Compound & Symmetry & System & Method & Remark & Result & measured \\
\hline
Ga2B2N3P & R3m & - & PBEsol & - & calculated electronic band gap 0.80 eV & - \\
Ba2Au4Zn3Ga & P-4m2 & - & r²SCAN & - & calculated electronic band gap 0.00 eV & - \\
CdHgZn2S4 & Ama2 & - & r²SCAN & - & electron effective mass m* 0.15 mₑ & - \\
WFeNi6 & P4/mmm & - & PET-OMat-S (machine-learned potential) & - & enthalpy of formation -0.04 eV/atom & - \\
CaWSe4 & P2/c & - & r²SCAN & - & volume 25.5 Å^3/atom & - \\
YBiC3N6 & Cm & - & BLYP & - & enthalpy of formation -0.34 eV/atom & - \\
LaGa2 & P6/mmm & (11-20) biaxial strain, ε = -3.6% & AM05 & - & wavenumber of the lowest-lying optical phonon at the Brillouin zone centre (negative if imaginary) 67.25 cm^-1 & - \\
Fe2CoGe & F-43m & +2% uniaxial strain along [001], other dimensions held & PET-OMat-S (machine-learned potential) & - & E(ε) − E(0) 3.623 meV/atom; uniaxial stress (tension positive) 4.811 GPa & - \\
Bi3SbSe2Te4 & Pm & - & r2SCAN+D3(BJ) & doubtful & extinction coefficient at 589 nm 2.947 & - \\
SbNiCl6 & R-3 & under 3 GPa pressure & PBEsol & - & DOS near EF (about ±0.2 eV) 0.334 states/eV per atom; spin polarisation near the Fermi level -31.33 %; largest local magnetic moment (spin contribution) 1.073 μ_B & - \\
Rb2SnClBr5 & I4mm & - & DD-RSH-CAM & - & calculated electronic band gap 4.16 eV & - \\
Ca2CdO3 & C2/m & - & SevenNet-l3i5 (machine-learned potential) & - & Voigt–Reuss–Hill shear modulus 53.30 GPa; Hill-averaged Young's modulus 137.1 GPa; largest normal-mode wavenumber at the simulation cell's Brillouin-zone center 435.5 cm^-1; configurational energy (Immm ordering taken as zero) -0.729 meV/atom; VRH Poisson's ratio 0.286; longitudinal wave speed cL in a polycrystal 6.112 km s⁻¹ & - \\
MnFe4Pt3Pd4 & Pmmm & on the lattice of MnFe4Pt3Ni4 & PBEsol & - & DOS near EF (about ±0.4 eV) 0.970 states/eV per atom; spin polarisation near the Fermi level -6.21 %; Voigt–Reuss–Hill shear modulus 134.6 GPa; Hill-averaged Young's modulus 356.6 GPa; largest local magnetic moment (spin contribution) 2.894 μ_B; VRH Poisson's ratio 0.325 & - \\
TiPtNiZn & I-4m2 & - & SevenNet-0 (machine-learned potential) & doubtful: it relaxed to a cell whose proportions differ from the given one's by over 8% & wavenumber of the lowest-lying optical phonon at the Brillouin zone centre (negative if imaginary) 74.19 cm^-1 & - \\
W3Mo4 & Fmm2 & ε = +1.6% along [001], all other strain components zero & r²SCAN & - & ⟨dNN⟩ 2.740 angstrom; d_min(W–first shell) 2.740 angstrom; maximum first-shell bond length around tungsten 2.771 angstrom & - \\
AuSnSb & P3m1 & - & r²SCAN & without LO-TO splitting & highest phonon wavenumber at q = 0 (without LO–TO splitting) 127 cm^-1 & - \\
RhC4N2H4Br2 & Cmmm & - & HISS & - & net magnetic moment μ 0.08 μB per atom & - \\
Ag5InF8 & C2/m & - & HSE06 & - & enthalpy of formation -1.54 eV/atom & - \\
Mg2Pd & Fm-3m & - & rVV10 & - & DOS near EF (about ±0.2 eV) 0.326 states/eV per atom; mean Fermi velocity ⟨vF⟩ 10.13 10⁵ m/s & - \\
Co4Ni & Immm & (100) biaxial strain, ε = +2% & PBEsol & - & length of lattice vector a 2.406 angstrom; lattice parameter b 3.554 angstrom; unit-cell edge length c 12.45 angstrom; density 9.185 g/cm3; ⟨dNN⟩ 2.406 angstrom; d_min(Ni–first shell) 2.406 angstrom & - \\
CoPd3 & R-3m & at 10 GPa & HSE06 & - & net magnetic moment μ 0.73 μB per atom & CoPd3 (alloy, Fm-3m) at ambient pressure: saturation moment per atom = 0.85 μB (magnetic induction) \\
Ni3PtAg5 & Imm2 & spins ferromagnetic & PBEsol & - & volume 14.4 Å^3/atom & - \\
ordered Pd2Ge0.5Si0.5 & P4/mmm & - & MS-B86bl & doubtful: it includes the strain energy of another functional's geometry & enthalpy of formation -0.58 eV/atom & - \\
Y5Te7 & C2/m & - & HSE06 & - & calculated electronic band gap 0.00 eV & - \\
PtSiGe & I-4 & - & LAK & doubtful: it includes the strain energy of another functional's geometry & configurational energy (P4/nmm ordering taken as zero) 20.10 meV/atom & - \\
LuCl3 & P63/m & - & HSE06 & - & calculated Eg^dir 5.205 eV & - \\
Y3CuSe6 & P-1 & ε_[001] = +3%, uniaxial & r2SCAN+SOC & - & DOS near EF (about ±0.2 eV) 0.267 states/eV per atom; E(ε) − E(0) 3.865 meV/atom; uniaxial stress (tension positive) 1.409 GPa & - \\
Ta7Ru & I4/mmm & - & r²SCAN & - & DOS near EF (about ±0.2 eV) 0.823 states/eV per atom; Voigt–Reuss–Hill shear modulus 68.90 GPa; Hill-averaged Young's modulus 186.9 GPa; C11 302.9 GPa; C12 177.7 GPa; C13 170.3 GPa & - \\
CuAu-ordered CuInS2 & P-4m2 & (001) biaxial strain, ε = -1.6% & HSE06 & - & volume 21.2 Å^3/atom & unstrained CuInS2 (I-42d): volume = 21.20 Å³/atom (diffraction) \\
MnFe2Co & I4/mmm & - & r2SCAN-L & - & DOS near EF (about ±0.2 eV) 1.178 states/eV per atom; mean Fermi velocity ⟨vF⟩ 2.860 10⁵ m/s; spin polarisation near the Fermi level 8.77 %; largest local magnetic moment (spin contribution) 1.813 μ_B & - \\
InAl3BAs5 & R3m & shear strain of +1.5% between the [11-20] and [1-100] directions & HSE06 & - & calculated Eg^dir 0.205 eV & - \\
TaZr2C2 & P6_3/mmc & - & PBEsol & - & DOS near EF (about ±0.2 eV) 0.431 states/eV per atom & - \\